First-principles data

formula & symmetry & system & functional & remark & result & lab value \\
\hline
Be$_{15}$Sn$_{16}$CP$_{32}$ & No. 81 & (112) surface & r²SCAN & - & surface energy σ 0.84 J m⁻² & - \\
Zr2Ni3Ge4 & Cmce & - & PBEsol & - & calculated energy gap 0.00 eV & - \\
1T-SiTe$_{2}$ & - & - & r2SCAN+D4 & - & elongation of the Wulff shape 1.03; flatness of the equilibrium crystal habit 1; Wulff area fraction of the main facet family 60 %; average surface energy γ$_{avg}$ of the Wulff particle 0.13 J m⁻²; E$_{f}$ of a 5 nm nanoparticle 0.075 eV/atom; Wulff shape sphericity Ψ 0.89 & - \\
FeAlO(PO$_{4}$) & No. 14 & gap: HSE06, wavelength: 589, thickness: 500 & r2SCAN+U with independent particles and HSE06's gap, at 589 nm & - & real part of the refractive index at 589 nm (provided the direct gap exceeds the photon energy) 1.63; birefringence Δn at 589 nm for a photon energy below the direct gap 0.026 & - \\
GdBiO$_{3}$ & No. 148 & - & r²SCAN & - & lowest optical phonon frequency ω$_{opt}$(Γ) 102 1/cm & - \\
Lu$_{2}$SeS$_{2}$ & No. 71 & - & r2SCAN+rVV10 & - & mean atomic volume 25.4 Å^3/atom & - \\
MgNi$_{2}$Si$_{2}$ & No. 63 & - & r²SCAN & - & calculated energy gap 0.00 eV & - \\
SrInBi$_{2}$ & No. 129 & (112) surface & r2SCAN+rVV10 & - & workfunction 3.81 eV & - \\
Ba3Sb2O8 & R-3m & - & DD-RSH-CAM with spin-orbit coupling & - & calculated DD-RSH-CAM direct–fundamental gap difference E$_{g}$,dir − E$_{g}$ 0.00 eV & - \\
tetragonal MgF$_{2}$ & - & - & HSE06 & - & calculated minimum direct energy gap 9.54 eV & band gap 12.4 eV (reflectance) \\
Pr3CBr5 & P-1 & - & HSE06 & 4f levels left out & calculated energy gap 0.87 eV & - \\
Y$_{2}$NiIn$_{8}$ & No. 123 & H in an interstitial position & r²SCAN & - & binding energy of a single interstitial H atom -0.71 eV; relaxation volume Ω$_{rel}$ of an interstitial hydrogen atom 5.9 Å³; H-induced change in net cell magnetic moment (one atom added) 0.00 μB & - \\
12R-Cs$_{2}$NaCrF$_{6}$ & - & - & r2SCAN+U & - & bulk modulus B$_{0}$ 40 GPa & - \\
BiInS3 & Cmc21 & - & an optimally tuned hybrid (PBE-based) & - & short-range HFX fraction α$_{SR}$ (tuned) 20.9 %; spread Ω of the Wannier function used in the optimal tuning 3.79 Å² & - \\
BeRe$_{2}$O$_{8}$ & No. 164 & - & r²SCAN & - & calculated energy gap 4.16 eV & - \\
Hf7WO16 & P1 & - & r2SCAN0 & - & mean atomic volume 11.3 Å^3/atom & - \\